Calculated properties

r2SCAN run on AgCa2InTe4 (#121) finished: electron effective mass = 0.22 electron masses
r2SCAN run on RuSn2 (#140), -2% biaxial strain parallel to (110) finished: lattice constant a = 6.366 Å, lattice constant c = 5.652 Å, density = 9.822 g/cm³, mean distance to the nearest neighbour = 2.763 Å, shortest distance from Sn to its first shell of neighbours = 2.747 Å, longest distance from Sn to its first shell of neighbours = 3.502 Å; vs observed: unstrained RuSn2 (I4/mcm): a = 6.389, c = 5.693 Å (diffraction)
evGW@r2SCAN run on tetradymite-type Bi2SeTe2 (#166), uniaxial strain ε = +1.5% along [1-100] finished: calculated smallest direct gap = 0.613 eV; vs observed: unstrained Bi2SeTe2 (kawazulite, rhombohedral tetradymite-type, R-3m): band gap = 0.3 eV (single crystal, 295 K, infrared reflectance with Kramers-Kronig analysis)
PBEsol run on ClF2Na3 (#164) finished: volume = 15.3 Å³ per atom
HSE06 run on LaAg2GeSi (I4mm), +1.2% biaxial strain in the (001) plane finished: lowest optical phonon at the zone centre (negative if imaginary) = 80.29 cm⁻¹
PBEsol run on CdPbO3 (R-3) finished: formation energy = -1.00 eV per atom
HSE06 run on Hf4Ti4BiAsSb2 (Amm2) finished: calculated band gap = 0.00 eV
MACE-MPA-0 (machine-learned potential) run on ScCo3B (Pm-3m) finished: longitudinal speed of sound in a polycrystal = 6.520 km/s, transverse speed of sound in a polycrystal = 3.526 km/s, elastic Debye temperature = 517.4 K
rVV10 run on Ba2BrI3 (#115) finished: formation energy = -2.24 eV per atom
optB88-vdW run on wurtzite zinc oxide (#186), uniaxial strain ε = +0.5% along [1-100] finished: volume = 12.1 Å³ per atom; vs observed: unstrained ZnO (P63mc): volume = 11.80 Å³/atom (diffraction)
HSE06 run on PtZnIn (F-43m) finished: calculated band gap = 0.00 eV
r2SCAN run on CsLiS (P63/mmc) finished: volume = 27.8 Å³ per atom
PET-OMat-S (machine-learned potential) run on Al3InP2Sb2 (#160) finished: lowest optical phonon at the zone centre (negative if imaginary) = 40.28 cm⁻¹
vdW-DF-cx run on PdTa2 (#129), under 2 GPa finished: volume = 16.5 Å³ per atom
vdW-DF-cx run on HfLa2N2O4Zr (#5) finished: formation energy = -3.10 eV per atom
PBEsol run on CdO2Rb2 (#72) finished: formation energy = -1.11 eV per atom
SevenNet-l3i5 (machine-learned potential) run on Ag2SnTe4Zn (#82) finished: lowest optical phonon at the zone centre (negative if imaginary) = 26.35 cm⁻¹
DD-RSH-CAM run on CdCl3Fr (#221), applied [110]–[001] shear of +1.5% finished: calculated smallest direct gap = 5.125 eV
HSE06 run on Sr8RuIr3 (Pm-3m) finished: transverse speed of sound in a polycrystal = 1.552 km/s, elastic Debye temperature = 163.8 K
AM05 run on Cd2MgSn2Te5 (#119) finished: volume = 38.3 Å³ per atom
CHGNet 0.3.0 (machine-learned potential) run on Al4AsB2P5 (#156), -0.75% biaxial strain parallel to (0001) (remark: without LO-TO splitting) finished: highest zone-center phonon = 680 cm⁻¹
HSE06 run on Na3Se4Ta (#121) finished: electron effective mass = 0.97 electron masses
optB88-vdW run on Al5CoW (#123) finished: volume = 15.3 Å³ per atom
HSEsol+SOC run on CuGaIrZn (#216) finished: calculated band gap = 0.00 eV
PBEsol run on SrCdIn (C2/m) finished: density of states within about 0.2 eV of the Fermi level = 0.460 states/eV per atom, shear modulus (Hill average) = 25.33 GPa, Young's modulus (Hill average) = 62.87 GPa, Drude plasma energy (mean over directions) = 3.578 eV, resistivity times mean free path, ρλ (mean over directions) = 23.08 10⁻¹⁶ Ω m², Poisson's ratio (Hill average) = 0.241
SCAN0 run on RbSbZn (#187), cell parameters taken from KZnSb finished: calculated band gap = 1.92 eV
SevenNet-0 (machine-learned potential) run on C2STa4Zn (#187) finished: shear modulus (Hill average) = 51.15 GPa, Young's modulus (Hill average) = 139.5 GPa, elastic constant C11 = 235.9 GPa, elastic constant C12 = 116.7 GPa, elastic constant C13 = 147.2 GPa, elastic constant C33 = 243.3 GPa
r2SCAN+rVV10 run on CdPbSe4Sn2 (#12), +3% biaxial strain parallel to (010) finished: volume = 27.4 Å³ per atom
PBEsol run on GaLi3 (#225), -2.4% biaxial strain parallel to (110) finished: volume = 14.9 Å³ per atom
r2SCAN run on Ag2Cl6InTl (#148) finished: electron effective mass = 0.58 electron masses
MS-B86bl run on VW (#227) (remark: doubtful) finished: mean Fermi velocity = 5.073 10⁵ m/s
MN12-SX run on HfS2Se2Zr (#8), uniaxial strain ε = +2% along [010] finished: calculated band gap = 1.55 eV